Within r2SCAN+rVV10, WSiC2 (P63mc) (-3.6% (10-10) biaxial strain) is found to have an average DOS within approximately ±0.2 eV of the Fermi level of 0.407 states/eV per atom.
Zr3Ag4Ge2 (P-62m) (-3% biaxial strain in the (0001) plane) was studied in DFT-LDA, where its volume per atom equals 17.2 A^3/atom.
Within PET-MAD-S 1.6 (machine-learned potential), ordered CsCl0.8I0.2 (P4/mmm) is found to have a lowest zone-center optical phonon frequency (negative if imaginary) of -32.12 cm^-1.
Within GGA-PBE, silica (P6222) (+2.4% (0001) biaxial strain) is found to have a unit-cell edge length a of 5.230 Å, a length of lattice vector c of 5.425 Å, a ρ of 2.329 g/cc, an average nearest-neighbor distance ⟨d_NN⟩ of 1.630 Å, a d_min(O–first shell) of 1.630 Å and a longest center-to-vertex distance in the O coordination polyhedron of 1.630 Å. Measurements on unstrained SiO2 (high quartz (hexagonal), P6222) find a = 5.01, c = 5.47 Å (high-temperature form). Measurements on unstrained SiO2 (high quartz (hexagonal, called α in source), P6222) find a density of 2.533 g/cm³ (high-temperature form).
Fe2Co5Ni (P4/mmm) (ε = +2% along [001], all other strain components zero) was studied in GGA-PBEsol, where its average nearest-neighbor distance ⟨d_NN⟩ equals 2.444 Å, its d_min(Ni–first shell) equals 2.444 Å and its longest center-to-vertex distance in the Ni coordination polyhedron equals 2.476 Å.
MnPtGa (F-43m) was studied in GGA-PBE (remark: not the ground state), where its average DOS within approximately ±0.2 eV of the Fermi level equals 1.030 states/eV per atom, its ⟨v_F⟩ equals 3.085 10⁵ m/s, its degree of spin polarisation around E_F equals -56.22 % and its highest spin magnetic moment among all atomic sites equals 3.526 Bohr magnetons.
ordered AlAs0.5Sb0.5 (P3m1) (+1% strain applied along the [1-100] axis) was studied in PBE+D3, where its calculated minimum direct band gap equals 0.505 eV.
Within GGA-PBEsol, TiAgIr2 (P4/mmm) is found to have a ρ of 15.33 g/cc, an average nearest-neighbor distance ⟨d_NN⟩ of 2.724 Å, a unit-cell edge length a of 3.949 Å, a length of lattice vector c of 3.752 Å and an average Ir-site bond length (12 nearest neighbors) of 2.747 Å.
Within rev-vdW-DF2, Fe2Pt3 (R-3m) (spin-restricted) is found to have an average DOS within approximately ±0.4 eV of the Fermi level of 1.608 states/eV per atom and an energy difference E − E(FM start) of 346.1 meV per Fe atom.
ordered BaZr0.5Ti0.5O3 (P4/mmm) (+0.5% strain applied along the [001] axis) was studied in MACE-MPA-0 (machine-learned potential), where its E(ε) − E(0) equals 0.261 meV atom⁻¹ and its uniaxial stress (+ tensile, − compressive) equals 1.163 GPa.
Within DFT-LDA, Hf2Li (I4/mmm) (in the unit cell of Hf2Ag) is found to have a lowest zone-center optical phonon frequency (negative if imaginary) of 129.2 cm^-1.
Within Tersoff (force field), wurtzite zinc oxide (P63mc) (ε = +1.5% along [11-20], all other strain components zero) (remark: without LO-TO splitting) is found to have a highest optical phonon frequency at Γ of 666 cm^-1. Measurements on ZnO (P63mc) find a highest zone-centre phonon of 552 cm⁻¹ (the silent B1 mode, at 10 K, by inelastic neutron scattering, on a single crystal).